Simulation summary

[HSEsol] TiV2Mo [Fm-3m]: calculated energy gap = 0.00 eV
[hybrid DFT (HSE06)] (100) orthorhombic gadolinium nickelate surface, film 5.5 angstroms in thickness: calculated energy gap = 1.61 eV
[DFT (PBEsol)] CrMoCN [No. 156]: DOS within ~0.2 eV of E_F = 0.383 states/eV per atom, modulus of rigidity (Hill average) = 259.4 GPa, polycrystalline Young's modulus (Hill) = 629.9 GPa, C11 = 659.9 GPa, C12 = 179.0 GPa, C13 = 203.8 GPa
[DFT (PBEsol)] A15 Mo₃Ir, Sr replacing Ir, 1 out of 8: DOS within ~0.4 eV of E_F = 1.064 states/eV per atom
[MACE-MPA-0 (machine-learned potential)] TiMnRuSn [No. 216]: heat of formation = -0.37 eV atom⁻¹
[SevenNet-0 (machine-learned potential)] Ca₆Cu₂PdAu₃ [No. 65]: aggregate shear-wave velocity V_S = 1.690 km s⁻¹, Debye temperature from elastic constants = 197.5 K
[mTASK] L12 TiPt3 [Pm-3m], (311) surface, 7.1 Å film: vacuum work function = 4.54 eV [expt.: TiPt3 (Pm-3m): work function 5.02 eV (single crystal, (111) face, ultraviolet photoelectron spectroscopy)]
[hybrid DFT (HSE06)] (112̄0) YFeGe₂ surface [No. 166], film 8.0 angstroms in thickness (remark: not the ground state): net magnetic moment μ = 0.65 μB/atom
[DFT (PBEsol)] (112̄0) BaIrSbO₆ surface [No. 149], film 10.6 angstroms in thickness: net magnetic moment μ = 0.11 μB/atom
[SCAN+rVV10] (111) Rh₃Sn surface [No. 221], film 9.0 angstroms in thickness: DOS within ~0.2 eV of E_F = 0.927 states/eV per atom
[hybrid DFT (HSE06)] (101) scheelite-type lutetium vanadate surface, film 9.0 angstroms in thickness: calculated energy gap = 4.72 eV [expt.: bulk LuVO4 (I41/amd): band gap 3.8 eV (single crystal)]
[DFT (PBEsol)] Sc8Sn3GeSe4 [R-3m]: DOS within ~0.4 eV of E_F = 0.430 states/eV per atom, formation energy referenced to the R3̄m phases of Sc₂GeSe and Sc₂SnSe = 16.04 meV atom⁻¹
[r2SCAN+D3(BJ)] Na₂CdSnCl₆ [No. 146], neutral interstitial Cu atom, 30 atoms per supercell: calculated largest spacing between adjacent energy levels near the Fermi level = 1.369 eV, calculated energy of the lowest unoccupied state relative to the highest occupied state = 0.000 eV
[r2SCAN+D3(BJ)] SrMg₂Ti₂O₇ [No. 44], neutral O vacancy (next to 1 Mg and 2 Ti), 24 atoms per supercell (remark: doubtful: the moment doesn't fit the electron count, so bands are partly filled on this k-mesh): calculated largest spacing between adjacent energy levels near the Fermi level = 1.897 eV, calculated energy of the lowest unoccupied state relative to the highest occupied state = 0.000 eV
[GW (G0W0 from r2SCAN)] Na₃LiI₄ [No. 65], Zn replacing Na (site 2 of 2), 1 out of 12: calculated largest spacing between adjacent energy levels near the Fermi level = 2.316 eV, calculated energy of the lowest unoccupied state relative to the highest occupied state = 1.702 eV
[DFT (PBEsol)] MnFeGa [No. 107]: heat of formation = -0.13 eV atom⁻¹
[DFT (PBEsol)] Fe3Al2B2 [Cmmm], (110) surface, 8.5 Å film: net magnetic moment μ = 0.53 μB/atom
[rVV10] Sn₅Te₆ [No. 12], P replacing Te (site 1 of 3), 1 out of 18: ΔE_sub = 0.95 eV
[r2SCAN+SOC] YSc₃Cu₄ [No. 123], Ta replacing Sc (site 3 of 3), 1 out of 12 (remark: doubtful: the average over energy may be far from the value at the Fermi level itself, and can even change the other way): DOS within ~0.4 eV of E_F = 0.704 states/eV per atom
[DFT (r2SCAN)] Sn₄PtS₂Se₈ [No. 156], neutral Se vacancy (site 7 of 8), 45 atoms per supercell: M_tot per cell = 0.000 Bohr magnetons, maximum atom-resolved spin moment = 0.000 Bohr magnetons
[hybrid DFT (HSE06)] (110) Y₃AgZn₂ surface [No. 123], film 10.0 angstroms in thickness: vacuum work function = 3.46 eV
[HSE12] Zr₂NiZn₃, (10-10) film, roughly 9 angstroms thick, using the ordered phase's crystallographic axes, outermost zinc atoms replaced by mercury: net magnetic moment μ = 0.34 μB/atom
[DFT (r2SCAN)] K₂GeSe₃ [No. 2]: a-axis length = 6.899 Å, b lattice parameter = 7.474 Å, c-axis lattice parameter = 8.599 Å
[DFT (PBEsol)] (100) B₃N₂P surface [No. 119], film 6.9 angstroms in thickness: surface energy γ = 1.46 J/m^2